Simulation summary

Formula  Symmetry  System  Theory  Remark  Result  experimental value
TaNbC2  R-3m  +0.75% uniaxial strain along [0001]  r2SCAN meta-GGA  -  mean density of states in a window of roughly ±0.2 eV centred on E_F 0.328 states/eV per atom; Fermi-surface average of v_F 7.673 10⁵ m/s; energy relative to the unstrained structure 0.899 meV per atom; uniaxial tensile stress (negative in compression) 3.443 GPa  -
CsCl-type ScRu  -  under biaxial strain of -0.75% in the (001) plane  CHGNet 0.3.0 (machine-learned potential)  -  energy relative to the unstrained structure 0.660 meV per atom; half-trace of the in-plane stress tensor (compression negative) -0.872 GPa  -
ordered Ga0.5Al0.5P  No. 26  uniaxially strained by +2.4% along [001]  GGA-PBEsol  -  m_e* 0.27 m_e  -
HfPdS4  No. 10  -  vdW-DF-C09  -  mean atomic volume 19.1 Å³ per atom  -
ordered Al0.25Ga0.75N  No. 215  constrained to the Sc3AlN4 lattice  DFT-LDA  -  optical birefringence (extraordinary minus ordinary) 0.000  -
CaTiMoO6  No. 149  uniaxially strained by -1% along [0001]  GGA-PBEsol  -  mean atomic volume 12.4 Å³ per atom  -
ordered HgS0.6Se0.4  No. 119  -  PET-OMAD-S (machine-learned potential)  without LO-TO splitting  ω_max(Γ) 255 1/cm  -
ordered Na0.5Li0.5NbO3  No. 146  under an applied pressure of 2 GPa  GGA-PBEsol  -  m_e* 1.41 m_e  -
NaLaZr2O6  No. 225  -  DFT-LDA  -  mean atomic volume 13.5 Å³ per atom  -
ordered AlP0.5As0.5  No. 25  -  DFT-LDA  doubtful: it includes the strain energy of another functional's geometry  energy relative to the P-4m2 ordering with 22% unlike pairs 0.278 meV per atom  -
Ge3N4  I-43d  -  GGA-PBEsol  -  lattice parameter a 6.813 Å; crystallographic density D_x 5.753 g/cm^3; average distance from each atom to its closest neighbor 1.849 Å; shortest N nearest-neighbour distance 1.849 Å; longest N–neighbour distance in the first coordination sphere 1.849 Å  Ge3N4 (hexagonal): density 5.25 g/cm³ (powder, 298 K)
ordered Sr0.5Ca0.5F2  No. 123  -  PET-MAD-S 1.6 (machine-learned potential)  -  frequency of the lowest Γ-point optical mode (negative values denote imaginary frequencies) 150.1 1/cm  -
IrPt  No. 65  -  GGA-PBEsol  -  mean atomic volume 14.8 Å³ per atom  -
orthorhombic tridymite (silica)  No. 20  under biaxial strain of -0.75% in the (001) plane  rigid-ion Morse (force field)  -  mean atomic volume 14.9 Å³ per atom  unstrained SiO2 (C2221): volume 15.08 Å³/atom (diffraction)
MnZn  No. 221  -  r2SCAN meta-GGA  not the ground state; doubtful  mean atomic volume 14.4 Å³ per atom  volume 14.47 Å³/atom (diffraction)
ordered PbHf0.5Zr0.5O3  No. 123  under an applied pressure of 8 GPa  MACE-MPA-0 (machine-learned potential)  -  mean atomic volume 14.0 Å³ per atom  -